Q: What does r2SCAN+SOC give for HfW2MoSi4 (Pm)?
A: The average DOS within approximately ±0.2 eV of the Fermi level is 0.412 states/eV per atom.

Q: What does HISS give for RhTeS2 (C2/m) (+1.6% (001) biaxial strain)?
A: The average DOS within approximately ±0.2 eV of the Fermi level is 0.251 states/eV per atom, the Fermi-surface average of vF is 7.083 10⁵ m/s, the energy relative to the unstrained structure is 6.622 meV atom⁻¹ and the average in-plane stress (tensile positive) is 3.122 GPa.

Task: estimate the optB86b-vdW result for Ti4RhCu (Cmmm).
Answer: average DOS within approximately ±0.2 eV of the Fermi level 0.551 states/eV per atom

Task: estimate the BLYP result for ordered Sn0.375Si0.625 (R3m) (pressurized to 4 GPa).
Answer: average DOS within approximately ±0.2 eV of the Fermi level 0.029 states/eV per atom

Task: estimate the r2SCAN result for ordered PdSi0.25Ge0.75 (Pmm2) (remark: doubtful).
Answer: average DOS within approximately ±0.2 eV of the Fermi level 0.635 states/eV per atom

Q: What does PBEsol give for HfSc2Ru3 (P4/mmm)?
A: The average DOS within approximately ±0.2 eV of the Fermi level is 0.616 states/eV per atom, the VRH shear modulus G is 77.94 GPa, the modulus of elasticity (Hill average) is 203.5 GPa, the elastic modulus C11 is 321.1 GPa, the elastic modulus C12 is 106.8 GPa and the elastic modulus C13 is 101.6 GPa.

Task: estimate the AM05 result for AlLa (Pm-3m) (at the lattice parameters of MgLa).
Answer: average DOS within approximately ±0.2 eV of the Fermi level 0.443 states/eV per atom, Fermi-surface average of vF 4.590 10⁵ m/s, ħω_p (directional average) 3.055 eV and ⟨ρλ⟩ (orientational average) 31.84 10⁻¹⁶ Ω m²

Task: estimate the BEEF-vdW result for RuPt3 (Pmmm).
Answer: average DOS within approximately ±0.2 eV of the Fermi level 1.462 states/eV per atom

Task: estimate the HSE12s result for MgPd2Zn (P4/mmm).
Answer: average DOS within approximately ±0.2 eV of the Fermi level 0.216 states/eV per atom and Fermi-surface average of vF 10.46 10⁵ m/s

Q: What does LDA give for CoNi (R-3m)?
A: The average DOS within approximately ±0.2 eV of the Fermi level is 1.051 states/eV per atom, the Fermi-surface average of vF is 3.489 10⁵ m/s, the spin polarization near EF is -66.09 % and the largest atomic spin magnetic moment is 1.476 Bohr magnetons.
Experimentally, CoNi (alloy, Fm-3m) has an ordered moment of 1.8 μB (for Co, neutron diffuse scattering).

Task: estimate the SOGGA result for Ca2Au4ZnGaIn2 (C222).
Answer: average DOS within approximately ±0.2 eV of the Fermi level 0.458 states/eV per atom

Task: estimate the v2-sregTM result for cadmium monoxide (CdO) (Pm-3m).
Answer: average DOS within approximately ±0.2 eV of the Fermi level 0.316 states/eV per atom and Fermi-surface average of vF 1.460 10⁵ m/s

Q: What does r2SCAN give for V8Au (I4/mmm) (-1% biaxial strain in the (001) plane)?
A: The average DOS within approximately ±0.2 eV of the Fermi level is 0.947 states/eV per atom, the energy relative to the unstrained structure is 2.392 meV atom⁻¹ and the average in-plane stress (tensile positive) is -2.904 GPa.

Task: estimate the vdW-DF3-opt1 result for Ti4AuAg (P4/mmm).
Answer: average DOS within approximately ±0.2 eV of the Fermi level 0.621 states/eV per atom

Q: What does LDA give for Ru2CuNi (Pmm2)?
A: The average DOS within approximately ±0.2 eV of the Fermi level is 0.919 states/eV per atom and the Fermi-surface average of vF is 3.493 10⁵ m/s.

Task: estimate the r2SCAN result for TaWV2Ge2 (P4mm).
Answer: average DOS within approximately ±0.2 eV of the Fermi level 0.654 states/eV per atom

Q: What does HSE06 give for AuInTe4 (C2/m)?
A: The average DOS within approximately ±0.2 eV of the Fermi level is 0.101 states/eV per atom.

Q: What does HSE06 give for Mg2NiAu (Fm-3m)?
A: The average DOS within approximately ±0.2 eV of the Fermi level is 0.314 states/eV per atom and the Fermi-surface average of vF is 10.97 10⁵ m/s.

Q: What does LAK give for Ti3Ir (Fm-3m) (remark: doubtful: the cells may be in different spin or electronic states, so their differences needn't come from the stated change)?
A: The average DOS within approximately ±0.2 eV of the Fermi level is 1.518 states/eV per atom and the Fermi-surface average of vF is 2.887 10⁵ m/s.

Task: estimate the rev-vdW-DF2+SOC result for SrNiZn2 (R3m) (at the lattice parameters of SrNiCu2).
Answer: average DOS within approximately ±0.2 eV of the Fermi level 0.536 states/eV per atom

Task: estimate the PBEsol result for Zr4PtCu (I422).
Answer: average DOS within approximately ±0.2 eV of the Fermi level 1.070 states/eV per atom, VRH shear modulus G 31.00 GPa, modulus of elasticity (Hill average) 86.44 GPa, elastic modulus C11 189.7 GPa, elastic modulus C12 124.8 GPa and elastic modulus C13 101.4 GPa

Task: estimate the HISS result for NiCu5 (P2/m).
Answer: average DOS within approximately ±0.2 eV of the Fermi level 0.234 states/eV per atom

Q: What does AM05 give for WFe2Ni (P4/mmm) (pressurized to 2.5 GPa)?
A: The average DOS within approximately ±0.2 eV of the Fermi level is 0.727 states/eV per atom, the Fermi-surface average of vF is 2.793 10⁵ m/s, the spin polarization near EF is -52.58 % and the largest atomic spin magnetic moment is 1.110 Bohr magnetons.

Task: estimate the MS2 result for TaRuCo (P63/mmc) (+3% uniaxial strain along [0001]).
Answer: average DOS within approximately ±0.2 eV of the Fermi level 0.575 states/eV per atom

Q: What does r2SCAN give for Ta2Nb5 (R-3m)?
A: The average DOS within approximately ±0.2 eV of the Fermi level is 1.354 states/eV per atom.

Q: What does HSE06 give for MgHf2C (R-3m)?
A: The average DOS within approximately ±0.2 eV of the Fermi level is 0.378 states/eV per atom and the Fermi-surface average of vF is 4.216 10⁵ m/s.

Task: estimate the optB88-vdW result for Cu3Zn (P-6m2).
Answer: average DOS within approximately ±0.2 eV of the Fermi level 0.297 states/eV per atom and Fermi-surface average of vF 10.10 10⁵ m/s

Q: What does optB86b-vdW give for HfNbMo (Imma)?
A: The average DOS within approximately ±0.2 eV of the Fermi level is 1.014 states/eV per atom.

Q: What does PBEsol give for SrAu2AgGe (Imm2)?
A: The average DOS within approximately ±0.2 eV of the Fermi level is 0.426 states/eV per atom, the VRH shear modulus G is 17.08 GPa, the modulus of elasticity (Hill average) is 47.88 GPa, the ħω_p (directional average) is 5.071 eV, the ⟨ρλ⟩ (orientational average) is 14.47 10⁻¹⁶ Ω m² and the Voigt-Reuss-Hill Poisson ratio ν_VRH is 0.402.

Task: estimate the PBEsol result for HfRh2Fe (P4/mmm) (remark: not the ground state).
Answer: average DOS within approximately ±0.2 eV of the Fermi level 1.079 states/eV per atom, Fermi-surface average of vF 2.977 10⁵ m/s, spin polarization near EF -50.47 % and largest atomic spin magnetic moment 2.899 Bohr magnetons

Q: What does HSE06 give for Cu8Co (I4/mmm) (at the lattice parameters of Cu8Al)?
A: The average DOS within approximately ±0.2 eV of the Fermi level is 0.260 states/eV per atom, the spin polarization near EF is -7.68 % and the largest atomic spin magnetic moment is 2.005 Bohr magnetons.

Task: estimate the HISS result for NiAg3In2 (P-3m1).
Answer: average DOS within approximately ±0.2 eV of the Fermi level 0.244 states/eV per atom